Formula, Space group, System, experiment, Method, Remark, Result
9R-zinc(II) sulfide, -, -, "a = 3.82, c = 28.08 Å (9R, hexagonal axes), density = 4.13 g/cm³ (matraite (3R), calculated from cell for pure ZnS, X-ray)", r2SCAN, -, lattice constant a 3.808 Å; lattice constant c 28.07 Å; density 4.132 g/cm³; mean distance to the nearest neighbour 2.333 Å
ZrSnSi2O8, I-4, -3% biaxial strain in the (001) plane, -, r2SCAN, -, lattice constant a 4.564 Å; lattice constant c 11.03 Å; density 5.698 g/cm³; mean distance to the nearest neighbour 1.705 Å; shortest distance from Si to its first shell of neighbours 1.629 Å; longest distance from Si to its first shell of neighbours 1.639 Å
orthorhombic Ba5Se2S2Te, "Immm, orthorhombic", -, -, HSE06, -, lattice constant a 4.673 Å; lattice constant b 6.659 Å; lattice constant c 23.41 Å; density 4.724 g/cm³; mean distance to the nearest neighbour 3.251 Å
orthorhombic Y2Ir2Co, "Immm, orthorhombic", at 15 GPa, -, PBEsol, -, lattice constant a 3.984 Å; lattice constant b 5.354 Å; lattice constant c 8.048 Å; density 12.02 g/cm³; mean distance to the nearest neighbour 2.559 Å; shortest distance from Y to its first shell of neighbours 2.765 Å
orthorhombic nickel(II) selenite, "Pnma, orthorhombic", under biaxial strain of -1.5% in the (001) plane, -, HSE06, not the ground state, lattice constant a 5.814 Å; lattice constant b 7.431 Å; lattice constant c 5.006 Å; density 5.703 g/cm³; mean distance to the nearest neighbour 1.783 Å; shortest distance from O to its first shell of neighbours 1.712 Å
rhombohedral Ta5CN4, "R-3m, rhombohedral", at 3 GPa, -, r2SCAN, -, lattice constant a 3.119 Å; lattice constant c 37.99 Å; density 15.14 g/cm³; mean distance to the nearest neighbour 2.181 Å; shortest distance from Ta to its first shell of neighbours 2.159 Å; longest distance from Ta to its first shell of neighbours 2.275 Å
Tl2VSCl5, I4mm, +2% biaxial strain in the (001) plane, -, HSE06, -, lattice constant a 7.025 Å; lattice constant c 9.886 Å; density 4.554 g/cm³; mean distance to the nearest neighbour 2.534 Å; shortest distance from Cl to its first shell of neighbours 2.306 Å; longest distance from Cl to its first shell of neighbours 2.518 Å
monoclinic potassium cyanide, "Cc, monoclinic", at 1.5 GPa, KCN (Fm-3m) at ambient pressure: density = 1520 kg/m³ (289 K), PBEsol, -, lattice constant a 7.078 Å; density 1.772 g/cm³; mean distance to the nearest neighbour 1.703 Å; shortest distance from N to its first shell of neighbours 1.176 Å; longest distance from N to its first shell of neighbours 1.176 Å; change in volume -7.973 %
tetragonal ThCuPO, "P4/nmm, tetragonal", -, a = 3.894 Å, r2SCAN, -, lattice constant a 3.893 Å; lattice constant c 8.305 Å; density 9.039 g/cm³; mean distance to the nearest neighbour 2.392 Å; shortest distance from P to its first shell of neighbours 2.396 Å; longest distance from P to its first shell of neighbours 2.396 Å
Zn2In2GaGe, P1, +1.6% biaxial strain in the (001) plane, -, r2SCAN, -, lattice constant a 4.127 Å; lattice constant b 5.360 Å; lattice constant c 6.247 Å; density 6.850 g/cm³; mean distance to the nearest neighbour 2.704 Å; shortest distance from Ga to its first shell of neighbours 2.686 Å
Mg2Ir2Ga3, C2/m, -2.4% biaxial strain in the (001) plane, -, r2SCAN, -, lattice constant a 9.263 Å; lattice constant b 3.781 Å; lattice constant c 7.047 Å; density 9.245 g/cm³; mean distance to the nearest neighbour 2.539 Å; shortest distance from Mg to its first shell of neighbours 2.665 Å
trigonal WMo3Se3Te5, "P3m1, trigonal", under biaxial strain of -3% in the (0001) plane, -, rev-vdW-DF2, -, lattice constant a 3.344 Å; lattice constant c 27.80 Å; density 8.308 g/cm³; mean distance to the nearest neighbour 2.625 Å; shortest distance from W to its first shell of neighbours 2.710 Å; longest distance from W to its first shell of neighbours 2.712 Å
In2Al2PAs3, Cmm2, -3% biaxial strain in the (001) plane, -, HSE06, -, lattice constant a 7.979 Å; lattice constant b 8.003 Å; lattice constant c 6.016 Å; density 4.663 g/cm³; mean distance to the nearest neighbour 2.444 Å; shortest distance from In to its first shell of neighbours 2.540 Å
AgAlGeO4, I-4, -, -, r2SCAN, -, lattice constant a 5.087 Å; lattice constant c 23.24 Å; density 4.497 g/cm³; mean distance to the nearest neighbour 1.816 Å; shortest distance from Al to its first shell of neighbours 1.735 Å; longest distance from Al to its first shell of neighbours 1.788 Å
BaAg2SiO3Se, Cmm2, -, -, HSE06, -, lattice constant a 7.951 Å; lattice constant b 9.367 Å; lattice constant c 7.856 Å; density 5.768 g/cm³; mean distance to the nearest neighbour 2.038 Å; shortest distance from Ba to its first shell of neighbours 2.676 Å
monoclinic PtNiSi2, "Pm, monoclinic", -, -, r2SCAN, -, lattice constant a 5.358 Å; lattice constant b 3.462 Å; lattice constant c 11.66 Å; density 9.520 g/cm³; mean distance to the nearest neighbour 2.331 Å; β of the conventional cell 90.15 °